C2HgN2 (space group I-42d), at 4 GPa by mBJ -> hole mass (harmonic mean over directions) 2.342 m_e
rhombohedral CaZnCdSeO<sub>6</sub> (space group R3, rhombohedral), using the CaZnCdTeO<sub>6</sub> cell parameters by HSE (remark: doubtful: a control may not isolate what it is meant to, or may not be quite as described) -> calculated band gap 2.94 eV
orthorhombic V<sub>3</sub>Cr<sub>5</sub> (space group Cmmm, orthorhombic) by MGGAC -> calculated band gap 0.00 eV
LaAsO4 (space group I41/amd) by GGA-PBEsol -> volume 14.9 Å³/atom
cubic SrHfGe<sub>2</sub>O<sub>6</sub> (space group F-43m, cubic) by HSE06+BSE -> refractive index at 589 nm with excitons 2.499
Lu3Sc3P2As3Sb (space group Cm) by HSE -> volume 22.0 Å³/atom
rhombohedral MgHg<sub>3</sub>S<sub>4</sub> (space group R3m, rhombohedral), +1.6% biaxial strain parallel to (0001) by MACE-MPA-0+D3(BJ) (machine-learned potential) -> volume 25.6 Å³/atom
tetragonal LiAgIn<sub>2</sub>Se<sub>4</sub> (space group I-4, tetragonal), -1% biaxial strain parallel to (100) by GGA-PBEsol -> hole mass (harmonic mean over directions) 0.286 m_e, energy relative to the unstrained cell 0.653 meV/atom, mean in-plane stress, positive in tension -0.396 GPa
rhombohedral Cd<sub>6</sub>S<sub>5</sub>Te (space group R3, rhombohedral), +1% [1-100] uniaxial strain, lateral dimensions fixed by HSE -> calculated band gap 1.86 eV
Ba2TlSbO6 (space group R-3) by HSE (remark: doubtful: the cell is unstable against strain in DFT) -> elastic constant C11 137.6 GPa, elastic constant C12 179.9 GPa, elastic constant C13 88.48 GPa, elastic constant C33 222.8 GPa, elastic constant C44 14.65 GPa
trigonal HfZrFe<sub>4</sub> (space group P-3m1, trigonal) by optB88-vdW -> density of states within about 0.4 eV of the Fermi level 0.892 states/eV per atom, spin polarisation near the Fermi level -10.89 %, largest spin moment on one atom 1.883 μB
Sn2GeC (space group I-42d) by GGA-PBEsol -> volume 21.3 Å³/atom
orthorhombic HfMoZr<sub>2</sub>Si<sub>4</sub> (space group Pmmm, orthorhombic) by vdW-DF-cx (remark: doubtful: it includes the strain energy of another functional's geometry) -> energy of formation -0.43 eV/atom
FeB-type MnB (space group Pnma, orthorhombic), +1.5% biaxial strain parallel to (010) by PBEsol+SOC -> calculated band gap 0.00 eV; vs measured: unstrained MnB (Pnma): band gap 0 eV (a metal, no gap)
UPd2Al3 (space group P6/mmm) by GGA-PBEsol (remark: not the ground state) -> energy of formation -0.52 eV/atom
tetragonal FePt<sub>3</sub> (space group I4/mmm, tetragonal), -1.5% biaxial strain parallel to (001) by LDA -> density of states within about 0.2 eV of the Fermi level 1.184 states/eV per atom, mean Fermi velocity 2.910 10⁵ m/s, spin polarisation near the Fermi level -13.75 %, largest spin moment on one atom 2.959 μB, magnetocrystalline anisotropy (positive for an easy axis) -0.200 meV/atom, magnetocrystalline anisotropy per volume (positive for an easy axis) -2.323 MJ/m³; vs measured: FePt3 (chemically disordered, Fm-3m): magnetic anisotropy constant 0.006 MJ/m³ (film, uniaxial Ku, disordered by ion irradiation); unstrained FePt3 (Cu3Au type, Pm-3m): ordered moment 3.3 μB (for Fe, atomically ordered, neutron diffraction)
trigonal Ta<sub>2</sub>WMoN<sub>4</sub> (space group P3m1, trigonal), at 2 gigapascals by TPSS -> density of states within about 0.2 eV of the Fermi level 0.302 states/eV per atom
trigonal Sc<sub>2</sub>HfN<sub>3</sub> (space group P-3m1, trigonal) by r²SCAN -> volume 11.5 Å³/atom
orthorhombic InYSe<sub>2</sub> (space group Cccm, orthorhombic) by r²SCAN -> lattice constant a 3.627 Å, lattice constant b 15.87 Å, lattice constant c 7.302 Å, density 5.715 g/cm³, mean distance to the nearest neighbour 3.052 Å
tetragonal Hf<sub>3</sub>FeRh<sub>2</sub> (space group P4/mmm, tetragonal), +1.2% biaxial strain parallel to (001) by r²SCAN -> volume 16.8 Å³/atom
Co2Fe5Pd (space group Imm2) by HISS -> net moment 2.45 μB/atom
triclinic C<sub>16</sub>H<sub>10</sub>HgN<sub>4</sub>O<sub>2</sub> (space group P-1, triclinic) by r2SCAN+D3(BJ) -> volume 10.2 Å³/atom; vs measured: volume 10.44 Å³/atom (85 K, diffraction)
tetragonal HfZrIr<sub>2</sub>Co<sub>2</sub>Tl<sub>2</sub> (space group P-4m2, tetragonal) by HSE -> net moment 0.29 μB/atom
tetragonal Cs<sub>2</sub>I<sub>3</sub>BrF<sub>2</sub> (space group I4mm, tetragonal) by r2SCAN+D3(BJ) (remark: doubtful: it includes the strain energy of another functional's geometry) -> energy of formation -1.68 eV/atom